Calculated properties

Compound & Space group & Case & Theory & Remark & Result & experimental value \\
\hline
ZrSi3CGe3 & P3m1, no. 156 & - & GFN1-xTB (tight binding) & - & lowest zone-centre optic mode frequency (negative when imaginary) 34.57 cm-1 & - \\
CuInSn & F-43m & - & LAK & - & ΔHf 0.04 eV/atom & - \\
Rb4CsH5 & R-3m, no. 166 & - & HSE06 & - & calculated energy band gap 3.68 eV & - \\
HfZrTi2Nb4Ge4 & Amm2 & +2% uniaxial strain along [100], other dimensions held & r2SCAN & - & electronic DOS in a window of about ±0.4 eV centered on the Fermi energy 0.548 states/eV per atom; E(ε) − E(0) 6.417 meV/atom; σ (uniaxial, tension positive) 5.779 GPa & - \\
CH4N2S & P21/c & at 2 GPa & LDA & - & reciprocal of the direction-averaged inverse hole effective mass 2.197 mₑ & - \\
VSnPt2S8 & P3m1, no. 156 & - & r²SCAN+rVV10 & - & net magnetization 0.09 μ_B/atom & - \\
AuAg2Te2 & C2/m, no. 12 & - & PBEsol & - & cell length a 11.67 Å; length of lattice vector b 4.981 Å; unit-cell parameter c 9.190 Å; density ρ 9.540 g/cm^3; mean nearest-neighbour (NN) spacing 2.746 Å; interaxial angle β in the conventional cell 119.5 degrees & - \\
AlS2 & P-1 & - & rev-vdW-DF2 & - & average volume per atom 22.1 Å³ per atom & - \\
Hf3Pd2Al3 & P-62m, no. 189 & under uniaxial strain of -3% in the [1-100] direction, other dimensions fixed & PBEsol & - & calculated energy band gap 0.00 eV & - \\
ScB4N5 & I-4, no. 82 & - & PET-MAD-S 1.6+D3(BJ) (machine-learned potential) & - & ΔHf -1.14 eV/atom & - \\
AgZnGaS3 & Cm, no. 8 & under biaxial strain of +2% in the (001) plane & HSE06 & - & calculated direct band gap 1.884 eV & - \\
Al4GaAs5 & I-4, no. 82 & - & PET-OMat-S (machine-learned potential) & without LO-TO splitting & highest Γ-point phonon frequency 347 cm-1 & - \\
HfAl3C2N2 & C2/m, no. 12 & same cell size and shape as HfMo3C2N2 & r2SCAN & - & electronic DOS in a window of about ±0.2 eV centered on the Fermi energy 0.223 states/eV per atom & - \\
PdSn & Pnma, no. 62 & uniaxial strain ε = +1.6% along [010] & r2SCAN & - & cell length a 6.113 Å; length of lattice vector b 3.977 Å; unit-cell parameter c 6.433 Å; density ρ 9.561 g/cm^3; mean nearest-neighbour (NN) spacing 2.669 Å; shortest bond length from Sn to its first coordination sphere 2.669 Å & PdSn (Pnma): a = 6.13, b = 3.87, c = 6.32 Å (diffraction, on the paper's own axes) \\
BaPdAuGa & R3m & - & SevenNet-0 (machine-learned potential) & - & average volume per atom 25.3 Å³ per atom & - \\
ScGa2AlN4 & Pm, no. 6 & - & r2SCAN & - & calculated energy band gap 3.21 eV & - \\
Co3CuNi2 & P3m1, no. 156 & - & PBEsol & - & density ρ 9.404 g/cm^3; mean nearest-neighbour (NN) spacing 2.426 Å; cell length a 2.453 Å; unit-cell parameter c 12.13 Å; avg. NN distance at the Cu site (12 neighbors) 2.489 Å & - \\
Sr2MgTe3 & P-3m1, no. 164 & P-3m1 chemical order, 17% hetero-pairs & SevenNet-0 (machine-learned potential) & - & relative energy vs. the P-3m1 ordering with 33% heteroatomic pairs 4.755 meV/atom & - \\
Sn2S2SeTe & P21/m, no. 11 & - & PBEsol & - & electronic DOS in a window of about ±0.4 eV centered on the Fermi energy 0.190 states/eV per atom & - \\
Hf2Pt2GaBi & P-4m2, no. 115 & - & QSGW & - & calculated energy band gap 0.84 eV & - \\
Fe2Co5Ni5 & C2/m, no. 12 & under biaxial strain of -1% in the (010) plane & PET-OMat-S (machine-learned potential) & - & average volume per atom 10.9 Å³ per atom & - \\
BaPt3Cu2 & P6/mmm, no. 191 & uniaxial strain ε = -1.2% along [0001] & HSE06 & - & average volume per atom 18.1 Å³ per atom & - \\
Sr2Mo3O8 & C2/m, no. 12 & same cell size and shape as Sr2Ti3O8 & r2SCAN & doubtful: a control may not isolate what it is meant to, or may not be quite as described & electronic DOS in a window of about ±0.4 eV centered on the Fermi energy 0.565 states/eV per atom & - \\
C3H3BrN2O3 & P21/m, no. 11 & under biaxial strain of -1% in the (001) plane & rVV10 & - & E(ε) − E(0) 0.164 meV/atom; average in-plane normal stress (+ tensile, − compressive) -0.238 GPa & - \\
TiBrI2 & Ama2, no. 40 & uniaxial strain ε = +3% along [010] & r2SCAN & - & electronic DOS in a window of about ±0.2 eV centered on the Fermi energy 1.246 states/eV per atom; spin polarization P close to the Fermi level 84.47 %; largest atomic spin magnetic moment 0.467 μ_B & - \\
Ag2Au6GeSb & C2, no. 5 & - & r2SCAN & - & electronic DOS in a window of about ±0.2 eV centered on the Fermi energy 0.254 states/eV per atom & - \\
NbVS2Se2 & P-3m1, no. 164 & - & LDA & - & electronic DOS in a window of about ±0.2 eV centered on the Fermi energy 0.602 states/eV per atom; spin polarization P close to the Fermi level -0.70 %; largest atomic spin magnetic moment 0.168 μ_B & - \\
AgAlGeS4 & I-4, no. 82 & under uniaxial strain of +2% in the [001] direction, other dimensions fixed & vdW-DF-C09 & doubtful & electron band mass 0.91 mₑ & - \\
AgCu2Bi4 & R-3m & - & PET-OMat-S (machine-learned potential) & without LO-TO splitting & highest Γ-point phonon frequency 143 cm-1 & - \\
Zr3NiO & Cmcm & +1% uniaxial strain along [100] & PBEsol & - & electronic DOS in a window of about ±0.2 eV centered on the Fermi energy 0.683 states/eV per atom; E(ε) − E(0) 1.086 meV/atom; σ (uniaxial, tension positive) 2.175 GPa & - \\
SrCaMg2Zn2Ge4 & C222, no. 21 & uniaxial strain ε = -2% along [001] & PBEsol & doubtful & electronic DOS in a window of about ±0.2 eV centered on the Fermi energy 0.372 states/eV per atom & - \\
AgTlO2 & R-3m, no. 166 & +3.6% (11-20) biaxial strain, out-of-plane dimension fixed & r2SCAN & - & mean nearest-neighbour (NN) spacing 2.184 Å; shortest bond length from Ag to its first coordination sphere 2.140 Å; maximum distance from Ag to its first-shell neighbors 2.140 Å & - \\